Calculated properties

PET-OMat-S (machine-learned potential) run on ordered Au2As0.5P2.5 in Cm, No. 8 finished: bulk modulus = 80 GPa
r2SCAN run on (010) HfN3TiV surface in Imm2, No. 44, 8.7 Å film (remark: doubtful) finished: net moment = 0.24 μB per atom
PET-OMat-S (machine-learned potential) run on rock-salt NZr finished: shear modulus (Hill average) = 129.2 GPa, Young's modulus (Hill average) = 328.5 GPa, elastic constant C11 = 485.5 GPa, elastic constant C12 = 115.6 GPa, elastic constant C44 = 101.3 GPa, Poisson's ratio (Hill average) = 0.271 [measured: shear modulus 153 GPa (rock salt, average shear modulus), Young's modulus 510 GPa (fcc), C11 471 GPa (295 K, neutron scattering), C12 88 GPa (rock salt), C44 138 GPa (295 K, neutron scattering), Poisson's ratio 0.25]
PBE run on (11-20) BiIn surface in P63/mmc, No. 194, 4.3 Å film finished: work function = 4.50 eV
r2SCAN run on (11-20) AlAsBiIn surface in R3m, No. 160, 15.6 Å film finished: surface energy = 0.49 J/m²
r2SCAN run on cristobalite-type BO4P in I-4, No. 82, cadmium replacing boron, 1 in 5 finished: theoretical widest gap near the Fermi level = 5.841 eV, theoretical gap between filled and empty levels = 0.000 eV
LDA run on ordered Si0.875Ge0.125 in P-43m, No. 215 finished: shear modulus (Hill average) = 64.97 GPa, Young's modulus (Hill average) = 158.4 GPa, energy of mixing from Si and Ge in the Fd-3m structure = 4.816 meV/atom, Poisson's ratio (Hill average) = 0.219, Vickers hardness (empirical estimate) = 9.810 GPa, longitudinal speed of sound in a polycrystal = 8.005 km/s
r2SCAN run on (100) Ru2Si surface in Pnma, No. 62, 5.2 Å film finished: density of states within about 0.2 eV of the Fermi level = 0.943 states/eV per atom